HfSr2O4 (I4/mmm), at 15 GPa by revPBE0 → computed smallest direct gap 6.236 eV
Cu4CdHgI8 (Amm2) by HSE06 → computed smallest direct gap 2.057 eV
LiCsTeBr4Cl2 (C2) by optB88-vdW → computed smallest direct gap 2.793 eV
Ga2Te5 (I4/m), +3% uniaxial strain along [100], other dimensions held by HSE06 → computed smallest direct gap 1.758 eV; vs lab value: Ga2Te5 (I4/m): smallest direct gap = 1.36 eV (film, optical absorption corrected for scattering)
tetradymite Bi2Te2S, +2.25% shear strain between [1-100] and [0001] by M06-SX → computed smallest direct gap 0.822 eV; vs lab value: unstrained Bi2Te2S (R-3m): band gap = 0.22 eV (polycrystal, from the Seebeck coefficient against temperature)
Hg3BeS4 (R3m) by MN15 → computed smallest direct gap 2.453 eV
In3AlGe4O14 (R-3m) by B3PW91 → computed smallest direct gap 3.708 eV
C18H8N4O2 (C2/m), at 0.5 GPa by r²SCAN+D3(BJ) → computed smallest direct gap 1.723 eV
AgC4N3 (Ima2), at 6 GPa by LDA → computed smallest direct gap 2.839 eV
Ca2C (Fm-3m) by r²SCAN → computed smallest direct gap 0.408 eV
W4Te5S3 (Cm) by r²SCAN → computed smallest direct gap 1.155 eV
C6H16Cu2N2O12 (P-1), at 1.5 GPa by rVV10 → computed smallest direct gap 0.439 eV
CdZn4Se4Te (R3m) by HSE06 → computed smallest direct gap 0.680 eV
Zn4Hg4SeSTe6 (P1) by HSE06 → computed smallest direct gap 0.675 eV
C16H10ZnN4O2 (P-1), at 2 GPa by optB88-vdW → computed smallest direct gap 2.404 eV
C6H10O3 (P32), at 4 GPa by GW (G₀W₀@HSE06) → computed smallest direct gap 8.294 eV
C6H4N2Se (P21/c) by HSE06+D3(BJ) → computed smallest direct gap 4.377 eV
Zn4CoY (F-43m), at 5 GPa by PBE0 → computed smallest direct gap 1.260 eV
CSe2 (Pa-3), at 6 GPa by mBJ → computed smallest direct gap 2.079 eV
GeSbSe (C2/m) by HSE06+D3(BJ) → computed smallest direct gap 1.167 eV
SnInO3 (P-31m), -0.8% biaxial strain in the (0001) plane by HSE12 → computed smallest direct gap 2.936 eV, median energy of the optical transitions 8.367 eV
cubic BaTiO3 (Pm-3m) by PBEsol+SOC → computed smallest direct gap 1.810 eV; vs lab value: band gap = 3.41 eV (thermal gap from high-temperature equilibrium conductivity (above 600 C), conductivity minimum vs PO2)
Mg3HgS3Te (R3m) by LDA → computed smallest direct gap 0.146 eV
NbSrNO2 (P4/mmm) by revPBE0 → computed smallest direct gap 1.774 eV, energy relative to the Ima2 structure 91.22 meV/atom; vs lab value: NbSrNO2 (alloy, I4/mcm): band gap = 1.9 eV (optical absorption edge)